Calculated properties

Formula	Space group	System	Functional	Volume [Å³ per atom]	measured
hcp Al	P63/mmc	-	EAM (force field)	17	Al (Fm-3m): volume 16.41 Å³/atom (diffraction)
CoCuSbP	P3m1, no. 156	biaxially strained by +2% in the (11-20) plane	r2SCAN	16	-
TaW2MoS8	Pmm2, no. 25	-3% [100] uniaxial strain	rev-vdW-DF2	18	-
TiNbSi2	Pmm2, no. 25	-	PBEsol	15	-
MgZrSb2	R-3m, no. 166	-	PBEsol	25	-
ordered Ge0.625Si0.375	Pmm2, no. 25	-1.5% [100] uniaxial strain	r2SCAN	21	-
IrCoAl4	Cmmm, no. 65	-	MACE-MPA-0 (machine-learned potential)	16	-
Sn3Si5Ge8	Pmm2	-	PW91	25	-